Calculations on a sheet of ordered GaTe0.125Se0.375S0.5 with HSE06 yield a calculated band-gap energy of 2.9 eV.

Calculations on a (001)-oriented surface of tetragonal HfTa2C3 (No. 139) (13.5 Å film) with rev-vdW-DF2 yield a calculated band-gap energy of 0.0 eV.

Calculations on monoclinic Sc5InN6 (No. 10) with HSE06 yield a calculated band-gap energy of 1.6 eV.

With HSE06, we obtain for tetragonal ordered Sc0.5Al0.5N (No. 123) a calculated band-gap energy of 1.8 eV.

With PBE, we obtain for a (010)-oriented surface of monoclinic Pt3Se4Te2 (No. 12) (5.8 Å film) a calculated band-gap energy of 0.0 eV.

Calculations on a (11-20)-oriented surface of trigonal ordered In0.5Ga0.5N (No. 156) (10.1 Å film) with PBEsol yield a calculated band-gap energy of 0.7 eV. Experiment gives In0.5Ga0.5N (alloy, wurtzite, P63mc) a band gap of 1.75 eV (film, 295 K, optical absorption).

Calculations on a (110)-oriented surface of zinc-blende ZnSe (No. 216) (17.9 Å film) with PBE yield a calculated band-gap energy of 1.7 eV. Experimentally, bulk ZnSe (F-43m) has a band gap of 2.6 eV (0 K).

With PBEsol, we obtain for HgZn3S4 (Cm) a calculated band-gap energy of 1.2 eV.

With HSE06@PBE, we obtain for Ca3ZnF8 (Pm-3m) a calculated band-gap energy of 7.4 eV.

With HSE06@PBE, we obtain for monoclinic Al2B3As2P3 (No. 8) a calculated band-gap energy of 1.0 eV.

Calculations on a (110)-oriented surface of tetragonal Li2ClF (No. 123) (11.8 Å film) with HSE06+D3(BJ) (remark: doubtful: the cells may differ in a second way, such as a distortion that only some of them made, so their differences needn't come from the stated change) yield a calculated band-gap energy of 7.5 eV.

Calculations on a sheet of rhombohedral ordered In0.5Ga0.5S (No. 160) (4 layers) with PBE+D3(BJ) yield a calculated band-gap energy of 0.9 eV.